Simulation summary

r2SCAN shifted to the HSE06 gap predicts that Sr3O2(PO4) in Cmc2_1, No. 36 has a refractive index n along [100] at λ = 589 nm of 1.69, a refractive index along the b axis at 589 nm of 1.67 and a refractive index nc at 589 nm of 2.80.

r2SCAN+rVV10 shifted to the HSE06 gap gives HgS in Pmn2_1, No. 31 a refractive index n along [100] at λ = 589 nm of 3.61, a refractive index along the b axis at 589 nm of 3.24 and a refractive index nc at 589 nm of 3.16. As measured, HgS (P3221) has a refractive index of 3.256 (at 598.5 nm, along c). As measured, HgS (cinnabar, P3121) has a refractive index of 2.913 (at 589 nm, in the basal plane).